First-principles data

## orthorhombic Y2Cu2Ga(100) (Cmmm, orthorhombic), 8.1 Å film
PBEsol results
electron work function: 3.53 eV

## hexagonal Ni10Sn3 (P63/m, hexagonal), antimony-for-tin substitution, 1 in 6
HSE06 results
density of states within about 0.4 eV of the Fermi energy: 0.600 states/eV per atom

## tetragonal Au5Zn4Al(110) (P4/mmm, tetragonal), 6.7 Å film
HSE06 results
electron work function: 4.66 eV

## AlB2-type YB2, strontium-for-yttrium substitution, 1 in 8
r2SCAN+rVV10 results
density of states within about 0.4 eV of the Fermi energy: 0.318 states/eV per atom

## GdNbO4 (C2/c), In substituting for Nb, 1 in 4
HSE06 results
calculated maximum gap around the Fermi energy: 3.322 eV
calculated energy separation between the highest filled and lowest empty states: 1.765 eV
net magnetic moment of the simulation cell (spin only): 26 μB
highest spin moment of any atom: 6.949 μB
lab value: undoped GdNbO4 (monoclinic fergusonite, C2/c): band gap 4.93 eV (powder, UV-vis diffuse reflectance)

## tetragonal ScZnGa5 (P4/mmm, tetragonal), neutral gallium vacancy (12-fold site), 28-atom cell, from the pure elements
SevenNet-l3i5 (machine-learned potential) results
defect formation enthalpy ΔHf: 0.50 eV

## scheelite HfGeO4, ruthenium-for-hafnium substitution, 1 in 4
vdW-DF results
net magnetic moment of the simulation cell (spin only): 2 μB
highest spin moment of any atom: 1.452 μB

## monoclinic Ga3AlAs2Sb2(010) (Cm, monoclinic), 8.4 Å film
r2SCAN results
nearest-neighbor distance averaged over all atoms: 2.494 angstrom
vertical distance between the film's topmost and bottommost nuclei: 7.211 angstrom
smallest interatomic separation: 2.428 angstrom

## Cr23C6-type Fe23B6 (Fm-3m)
LDA results
density of states within about 0.4 eV of the Fermi energy: 1.322 states/eV per atom
spin polarization near the Fermi level: 9.16 %
highest spin moment of any atom: 2.244 μB

## triclinic Mg2Zn3S2O3 (P1, triclinic)
HSE06 results
bulk modulus: 102 GPa

## monoclinic Hf3Pt2Se10 (C2/m, monoclinic)
PET-OMat-S+D3(BJ) (machine-learned potential) results
bulk modulus: 35 GPa

## Mg2ZrO4 (I41/amd), Ga substituting for Mg, 1 in 8
PBEsol results
ΔE_sub: 4.19 eV

## tetragonal MgC2 (P42/mnm, tetragonal), arsenic-for-magnesium substitution, 1 in 16
optB88-vdW results
net magnetic moment of the simulation cell (spin only): 1 μB
highest spin moment of any atom: 0.557 μB

## YSn3, (111)-oriented film, about 11 Å thick, with Ga for the outermost Sn
PBEsol results
remark: doubtful
density of states within about 0.2 eV of the Fermi energy: 0.512 states/eV per atom

## hexagonal Zr6ZnSb2(10-10) (P-62m, hexagonal), 6.6 Å film
BEEF-vdW results
remark: doubtful: it includes the strain energy of another functional's geometry
specific surface energy: 1.67 J/m²

## cubic Sr2ZrGeO6 (Fm-3m, cubic), antimony-for-germanium substitution, 1 in 4
LDA results
remark: doubtful: it includes the strain energy of another functional's geometry
ΔE_sub: 4.18 eV

## tetragonal Ti2Ag (I4/mmm, tetragonal), platinum-for-titanium substitution, 1 in 18
r2SCAN results
lattice parameter a: 2.857 angstrom
lattice parameter c: 12.41 angstrom
average nearest-neighbor distance at the 12-coordinate dopant site: 2.858 angstrom
lattice volume change on a per-atom basis: -1.116 %

## ilmenite NiTiO3 (R-3)
PBEsol results
highest spin moment of any atom: 1.485 μB
lab value: ordered moment 2.3 μB (for Ni, neutron diffraction)

## orthorhombic Ba5Se4Te (Immm, orthorhombic)
PET-OMAD-S (machine-learned potential) results
bulk modulus: 36 GPa

## tetragonal LaAuCuGa2(110) (P4/nmm, tetragonal), 4.3 Å film
SOGGA results
electron work function: 3.87 eV

## Cu3V2O8 (P21/c), Fe substituting for Cu (site 2 of 2), 1 in 6
r2SCAN+rVV10 results
remark: not the ground state
net magnetic moment of the simulation cell (spin only): 9 μB
highest spin moment of any atom: 3.891 μB

## trigonal Y3Rh2AuZn3 (P31m, trigonal)
r2SCAN results
density of states within about 0.4 eV of the Fermi energy: 0.544 states/eV per atom

## Hf2IrCo2, (100)-oriented film, about 10 Å thick (on the ordered crystal's own axes), with Ni for the outermost Co
PBEsol results
nearest-neighbor distance averaged over all atoms: 2.448 angstrom
separation of the outermost nuclei along the surface normal: 8.456 angstrom
distance from a substituted site to the nearest host atom in the film: 2.329 angstrom

## Ti2ZrMoSe8, neutral selenium vacancy (next to 1 Mo and 2 Ti) in a sheet, 24-atom cell, from the pure elements
HSE06 results
remark: doubtful: it includes the strain energy of another functional's geometry
defect formation enthalpy ΔHf: 1.22 eV